Task: estimate the r2SCAN result for L10 AuCu (P4/mmm).
Answer: lattice constant a 2.852 Å and lattice constant c 3.570 Å
Experimentally, it has a = 2.8, c = 3.67 Å (X-ray diffraction).

Q: What does r2SCAN give for a neutral boron interstitial in La2Au3Al4Si2 (No. 65) (relative to the pure elements, supercell of 33 atoms)?
A: The formation energy is 1.42 eV.

Q: What does vdW-DF2 give for a neutral aluminum-on-arsenic antisite (next to 1 Al and 3 Ga) in GaAlNAs (No. 8) (supercell of 36 atoms)?
A: The density of states within about 0.4 eV of the Fermi level is 0.148 states/eV per atom.

Task: estimate the LDA result for Ga8Al3(100) surface (No. 12) (8.5 Å thin film) (remark: doubtful: it includes the strain energy of another functional's geometry).
Answer: surface energy 0.71 J/m2

Task: estimate the r2SCAN result for a neutral missing magnesium atom (site 1 of 3) in Mg5Rh4In (No. 123) (relative to the pure elements, supercell of 40 atoms).
Answer: formation energy 3.60 eV

Q: What does PBEsol give for the (100) surface of SrPdP (I41md) (10.5 Å film)?
A: The surface energy is 1.11 J/m2.

Q: What does PBEsol give for a neutral molybdenum-on-tantalum antisite in Ta2NbMo3 (No. 123) (supercell of 24 atoms)?
A: The density of states within about 0.4 eV of the Fermi level is 0.659 states/eV per atom.

Q: What does r²SCAN+D4 give for a neutral missing silver atom (site 2 of 4) in Ag9In2Bi (No. 123) (relative to the pure elements, supercell of 24 atoms)?
A: The formation energy is 0.71 eV.

Task: estimate the PBEsol result for a neutral missing silicon atom (6-fold site) in Sc2Cu2Si3 (No. 11) (supercell of 28 atoms).
Answer: density of states within about 0.4 eV of the Fermi level 0.348 states/eV per atom

Q: What does WC give for Sc4PdNi2Cu (R-3m)?
A: The density of states within about 0.4 eV of the Fermi level is 0.723 states/eV per atom.

Q: What does rev-vdW-DF2 give for a sheet of RhSb3S8 (R-3m) (1 layer)?
A: The density of states within about 0.2 eV of the Fermi level is 0.567 states/eV per atom.

Task: estimate the r2SCAN result for CdO(0001) surface (No. 176) (3.7 Å thin film).
Answer: surface energy 0.67 J/m2
Measurements on CdO (Fm-3m) find a mean surface energy of 0.5 J/m² (rough surface enthalpy from heat of dissolution of powder, heat of solution calorimetry).

Q: What does PBEsol give for SrTcO3 (No. 12)?
A: The volume is 14.8 Å³/atom.

Task: estimate the r²SCAN+SOC result for Pd5Ag2(001) surface (No. 15) (3.6 Å thin film).
Answer: density of states within about 0.2 eV of the Fermi level 1.400 states/eV per atom

Q: What does r2SCAN give for vanadium incorporated on the cobalt sublattice in CoPt3 (No. 221) (1-in-8 replacement)?
A: The density of states within about 0.4 eV of the Fermi level is 0.796 states/eV per atom, the spin polarisation near the Fermi level is -10.70 %, the net spin moment of the cell is 21.43 μB and the largest spin moment on one atom is 2.297 μB.

Q: What does HSEsol+SOC give for RaTe (No. 225)?
A: The longitudinal speed of sound in a polycrystal is 2.879 km/s, the transverse speed of sound in a polycrystal is 1.611 km/s and the elastic Debye temperature is 149.3 K.